Compound, Space group, Case, expt., Theory, Calculated energy gap [eV]
monoclinic In2C3N6, No. 12, uniaxial [100] strain of +1.5%, -, evGW0@PBEsol, 2.66
orthorhombic AgInSn, No. 46, -, -, HISS, 0.00
cubic Hf3TiCN3, No. 221, -, -, r2SCAN, 0.00
CaZr2SO8, Cmmm, -, -, HSE06, 3.14
orthorhombic CuAl5, No. 47, fixed AgAl5 cell, -, r²SCAN+SOC, 0.00
monoclinic Ba2SiS2Se2, No. 11, -, -, HSE06, 3.69
Nb3Ti2Mo, Amm2, -, -, HSE06, 0.00
orthorhombic SrZrO3, No. 62, shear strain of +6.75% between the [010] and [100] directions, -, HSE06, 5.11
monoclinic NaLiAu2F8, No. 12, +3.6% equibiaxial strain in (001), -, PBE0, 5.35
trigonal ScGaAl2N4, No. 156, uniaxial [0001] strain of -1%, -, PBEsol, 3.00
tetragonal TiAl2Si, No. 119, fixed ZrAl2Si cell, -, PBEsol+DMFT, 0.00
cubic HfScZn2, No. 225, -, -, rSCAN, 0.00
tetragonal Ba4AsBiO, No. 107, -, -, r²SCAN0, 2.06
tetragonal PtZn2, No. 139, -, -, HSE06, 0.00
orthorhombic Ca4NAsTe, No. 63, -, -, DD-r²SCANH, 1.83
3R-TaSe2, -, shear strain of +4.5% between the [1-100] and [11-20] directions, "unstrained TaSe2 (R3m): band gap = 0 eV (a metal, no gap)", HSE06+D3(BJ), 0.00